Simulation summary

At the PET-OMAD-S (machine-learned potential) level, Al3As2Sb (#44) shows a lowest optical phonon at the zone centre (negative if imaginary) of 73.93 cm⁻¹.
According to GGA-PBEsol, CdMg4S3Se2 (#160) has a lowest optical phonon at the zone centre (negative if imaginary) of 32.83 cm⁻¹.
According to r²SCAN, B7Ta6W (#12) has a formation energy of -0.64 eV/atom.
At the r²SCAN level, MoO12Re3 (#123) shows a calculated band gap of 0.00 eV.
According to GGA-PBE, C2SiTi (#186) has a mean electron effective mass of 0.69 m_e.
According to r²SCAN, Na3AgH4O4 (Cm) (remark: doubtful: it includes the strain energy of another functional's geometry) has a formation energy of -1.21 eV/atom.
According to PBE+U, CdFeF5 (P21/c) has a net magnetic moment of 0.00 μB/atom.
According to GGA-PBEsol, a sheet of SnSiS2Se2 (remark: doubtful) has an ionization energy of 5.64 eV.
At the PBE+U level, Gd4O12Ti3 (#148) shows a calculated gap between filled and empty bands at the mesh's k-points, which can be wider than the band gap (0 if under 0.1 eV) of 2.77 eV.
According to AM05, GePdPtSi (#6) (remark: doubtful: it includes the strain energy of another functional's geometry) has a formation energy of -0.60 eV/atom.
At the LDA level, Li2O7PbTa2 (#139) shows a calculated band gap of 2.21 eV.
At the PET-OMAD-S (machine-learned potential) level, Al2NP (#8) shows a bulk modulus of 111 GPa.
At the PW91 level, WC-type NbN (P-6m2) (-0.8% biaxial strain in the (0001) plane) shows a density of states within about 0.2 eV of the Fermi level of 0.109 states/eV per atom.
According to GGA-PBEsol, MoN2W (#25) has a density of states within about 0.2 eV of the Fermi level of 0.510 states/eV per atom, a mean Fermi velocity of 5.603 10⁵ m/s, a shear modulus (Hill average) of 165.6 GPa and a Young's modulus (Hill average) of 434.9 GPa.
At the GFN1-xTB (tight binding) level, As3Ga8P5 (#6) (under biaxial strain of +1% in the (100) plane) shows a volume of 23.3 Å³/atom.
At the GW (G₀W₀@LDA) level, cubic KO3Ta (under biaxial strain of +0.8% in the (111) plane) shows a calculated smallest direct gap of 4.217 eV. Measurements on unstrained KO3Ta (Pm-3m) find a smallest direct gap of 4.15 eV (295 K, spectroscopic ellipsometry).
According to GGA-PBEsol, HfO6Sr2Zr (#124) has a volume of 13.6 Å³/atom.
At the LDA level, Nb3ReS4Se4 (#156) (under biaxial strain of +2% in the (0001) plane) (remark: doubtful) shows a density of states within about 0.4 eV of the Fermi level of 0.665 states/eV per atom.
At the LDA level, half-Heusler FeSbTa (#216) shows a mean electron effective mass of 0.34 m_e.
At the LDA level, HfO6SrTi2 (#155) shows a density of states within about 0.2 eV of the Fermi level of 0.544 states/eV per atom, a spin polarisation near the Fermi level of 16.84 % and a largest spin moment on one atom of 0.384 μB.
At the GGA-PBEsol level, BiO3Sc (#156) shows a density of 7.635 g/cm³, a mean distance to the nearest neighbour of 2.212 Å, a lattice constant a of 3.564 Å, a lattice constant c of 5.968 Å and a mean distance from the Bi site to its 6 nearest neighbours of 2.400 Å.
At the GGA-PBE level, MnPd2Zn (#47) shows a density of states within about 0.2 eV of the Fermi level of 0.313 states/eV per atom, a mean Fermi velocity of 6.300 10⁵ m/s, a spin polarisation near the Fermi level of -15.31 % and a largest spin moment on one atom of 3.887 μB.
At the PBE+D3(BJ) level, WMoSe2Te2 (P3m1) shows a lattice constant a of 3.387 Å, a lattice constant c of 13.20 Å, a density of 8.770 g/cm³ and a mean distance to the nearest neighbour of 2.600 Å.
According to HSE03, a sheet of Sb2Se3 has an ionization energy of 5.50 eV.
At the SevenNet-l3i5 (machine-learned potential) level, CdZn5SeTe5 (P3m1) shows a formation energy of -0.49 eV/atom.
At the GGA-PBE level, Ga2Al2P3As (Cm) shows a hole mass (harmonic mean over directions) of 0.293 m_e.
According to PBE0@PBE, BaHfO6SrZr (#47) has a calculated band gap of 5.97 eV.
According to rev-vdW-DF2, Ge4STe3 (#6) (remark: doubtful: the gap is so narrow that the bands may be inverted) has a mean electron effective mass of 0.16 m_e.
According to GGA-PBE, AuLiO (#70) (-1.5% uniaxial deformation along [100]) has a longest distance from Au to its first shell of neighbours of 2.093 Å and a mean transverse strain of 0.796 %.
At the GGA-PBE level, B2NP (#115) shows a volume of 8.8 Å³/atom.
At the GGA-PBE level, a sheet of Sn4Te3Se (on the lattice of Ge4Te3Se) shows a mean distance to the nearest neighbour of 2.942 Å, a height between the outermost atoms of 3.561 Å and a mean distance from the Sn site to its first shell of neighbours of 3.028 Å.
At the GGA-PBEsol level, FeNi2Pt (#47) (under biaxial strain of +0.8% in the (001) plane) shows a longest distance from Ni to its first shell of neighbours of 2.739 Å and a strain normal to the (001) plane of -0.761 %.